DFT results

[DFT (PBEsol)] SbGaP2 (P3m1): volume = 25.0 Å³/atom
[PBE+U] NiVFeO4 (Cc, #9): lattice constant a = 8.466 Å, lattice constant b = 8.577 Å, lattice constant c = 5.996 Å, β of the conventional cell = 134.4 °
[optB88-vdW] ZrNb5N6 (R32, #155), (10-10) in-plane biaxial strain of +3% (remark: doubtful: the average over energy may be far from the value at the Fermi level itself, and can even change the other way): density of states within about 0.4 eV of the Fermi level = 0.294 states/eV per atom
[DFT (r2SCAN)] FePtNi2 (P3m1) (remark: doubtful: it includes the strain energy of another functional's geometry): formation energy = -0.02 eV/atom
[PBE+D3(BJ)] scandium(III) iodide (P-31m, #162): volume = 37.0 Å³/atom
[WC] NbMnSi (P-62m, #189): density of states within about 0.2 eV of the Fermi level = 0.670 states/eV per atom, spin polarisation near the Fermi level = 41.98 %, largest spin moment on one atom = 0.670 μB
[DFT (PBEsol)] InGaPSb (R3m), -1.5% biaxial strain in the (0001) plane: energy relative to the unstrained cell = 4.391 meV/atom, mean in-plane stress, positive in tension = -1.698 GPa
[revPBE] CaCdF4 (P4/mmm, #123), +1.6% biaxial (100) strain at constant perpendicular cell length: electron effective mass = 0.54 m_e
[GW (G0W0@LDA)] rock-salt lithium chloride (Fm-3m, #225), under 6 GPa: theoretical band gap = 9.55 eV [measured: LiCl (Fm-3m) at ambient pressure: band gap = 9.4 eV]
[GFN1-xTB (tight binding)] wolfram (Im-3m, #229), (110) in-plane biaxial strain of -0.5%: energy relative to the unstrained cell = 1.471 meV/atom, mean in-plane stress, positive in tension = -2.821 GPa
[DFT-LDA] CdSnO2 (P4mm): volume = 15.9 Å³/atom
[r²SCAN+rVV10] GaAl5P3As3 (P3m1, #156), +2% biaxial (0001) strain at constant perpendicular cell length: hole mass (harmonic mean over directions) = 0.295 m_e